| crystal | symmetry | system | functional | remark | result | lab value |
|---|---|---|---|---|---|---|
| ordered Hf0.25Ti0.75O2 | P-42m | - | HSE06 | - | calculated Eg^dir 4.188 eV | - |
| CuNbO3 | R-3c | - | MACE-MPA-0 (machine-learned potential) | - | Hill shear modulus 58.55 GPa; Hill Young's modulus EH 159.5 GPa; C11 304.3 GPa; C12 173.6 GPa; C13 146.4 GPa; C33 226.8 GPa | - |
| SnPb3Si | R3m | - | PET-MAD-S 1.6 (machine-learned potential) | - | Hill shear modulus 15.25 GPa; Hill Young's modulus EH 40.53 GPa; C11 61.71 GPa; C12 29.22 GPa; C13 26.52 GPa; C33 67.33 GPa | - |
| TiNbSi4 | F222 | - | SevenNet-l3i5 (machine-learned potential) | - | B0 160 GPa | - |
| ordered WS0.5Se1.5 | C2/m | - | GLLB-SC | - | calculated VBM–CBM gap 1.4 eV | - |
| zinc-blende cadmium(II) oxide | - | -1.5% biaxial strain in the (001) plane | PBEsol | - | average volume per atom 16 A^3/atom | unstrained CdO (Fm-3m): volume 12.95 Å³/atom (diffraction) |
| K2CaNiF6 | P4/mmm | - | PBE+U | - | net spin moment 0.0 μB/atom | - |
| CdZnW2O8 | P2 | - | PBEsol | - | average volume per atom 12 A^3/atom | - |
| Tl2SbBi | P4/mmm | on the lattice of In2SbBi | LDA | - | calculated VBM–CBM gap 0.0 eV | - |
| MnFe2Co3Ni6 | Pmm2 | - | PET-OMat-S (machine-learned potential) | - | Hill shear modulus 87.79 GPa; Hill Young's modulus EH 226.4 GPa; νH 0.289; polycrystalline longitudinal sound velocity 5.839 km s⁻¹; shear sound speed (polycrystalline) 3.178 km s⁻¹; θD from the mean sound velocity 473.5 K | - |
| SnSiO4 | P21/c | - | HSE06@PBE | - | calculated VBM–CBM gap 4.0 eV | - |
| W3Re | Immm | +4.5% uniaxial strain along [001], other dimensions held | PBEsol | - | lowest optical phonon frequency at Γ (imaginary shown as negative) 88.19 cm^-1 | - |
| In2GaP2As | Imm2 | - | PBE | - | average volume per atom 26 A^3/atom | - |
| ordered Ti0.5Hf0.5O2 | Cmmm | - | LDA | - | hole effective mass (harmonic mean over directions) 1.974 m_e | - |
| lonsdaleite-type tin | - | - | PBEsol | without LO-TO splitting | highest-frequency Γ mode without LO–TO splitting 189 cm^-1 | Sn (β-Sn, I41/amd): highest zone-centre phonon 132.5 cm⁻¹ (Γ5 mode, neutron scattering) |
| ZrSn4S10 | P-3m1 | +1.6% biaxial strain in the (0001) plane | PET-OMat-S+D3(BJ) (machine-learned potential) | - | energy relative to the unstrained structure 5.116 meV atom⁻¹; ⟨σ∥⟩ (tension positive) 2.169 GPa | - |
| ordered Ge0.875Si0.125 | R3 | - | PBEsol | doubtful: it includes the strain energy of another functional's geometry | E_f 0.1 eV/atom | - |
| mercurous oxide (Hg2O) | Pn-3m | at 1.5 GPa | LDA | - | average volume per atom 21 A^3/atom | - |
| ordered InSb0.25P0.75 | P-43m | - | PBE | - | average volume per atom 29 A^3/atom | - |
| LiInF4 | R-3m | - | PBE+D3(BJ) | - | average electron effective mass 0.58 m_e | - |
| CsCl-type MnPd | - | - | PBEsol | not the ground state | DOS near EF (about ±0.2 eV) 0.573 states/eV per atom; Fermi velocity averaged over the Fermi surface 5.832 10⁵ m/s; spin polarization ratio near the Fermi energy -42.73 %; maximum local spin moment 3.891 Bohr magnetons | MnPd (P4/mmm): ordered moment 4.4 μB (for Mn, neutron diffraction) |
| NdPt5 | P6/mmm | +1% uniaxial strain along [0001] | PBE | - | net spin moment 0.5 μB/atom | - |
| Cu2InGaO4 | P-3m1 | +4.5% shear strain between [11-20] and [1-100] | PET-OMat-S+D3(BJ) (machine-learned potential) | - | energy relative to the unstrained structure 3.792 meV atom⁻¹; shearing stress (τ) 2.204 GPa | - |
| TiMo2NbO8 | C2/m | - | HSE03 | not the ground state | net spin moment 0.4 μB/atom | - |
| GaAlO3 | Cm | -0.8% biaxial strain in the (100) plane | MACE-MPA-0 (machine-learned potential) | - | average volume per atom 10 A^3/atom | - |
| Ge8SSe7 | Cm | - | rev-vdW-DF2 | - | E_f -0.3 eV/atom | - |
| zirconium diselenide (ZrSe2) | - | 2D slab, on the lattice of ZrS2 | LDA | - | mean NN distance 2.634 angstrom; vertical distance between the top and bottom atoms 3.235 angstrom; mean bond length between the Se site and its 3 nearest neighbours 2.634 angstrom | - |
| ordered Si0.5Ge0.5 | P3m1 | +0.75% biaxial strain in the (0001) plane | PET-OMAD-S (machine-learned potential) | - | average volume per atom 21 A^3/atom | - |
| hexagonal Rb3Sb | P63/mmc | +2.4% biaxial strain in the (0001) plane | PBEsol | - | εzz (z normal to the (0001) plane) -0.625 % | - |
| Sr3Si2P4 | C2/c | - | r2SCAN | - | lowest optical phonon frequency at Γ (imaginary shown as negative) 68.02 cm^-1 | - |
| zircon (ZrSiO4) | - | +0.5% biaxial strain in the (100) plane | PBEsol | - | calculated VBM–CBM gap 4.7 eV | unstrained ZrSiO4 (body-centred tetragonal, I41/amd): band gap 6.5 eV (approximate) |
| ordered AlP0.5As0.5 | P3m1 | - | HSE06@PBE | - | calculated VBM–CBM gap 2.4 eV | - |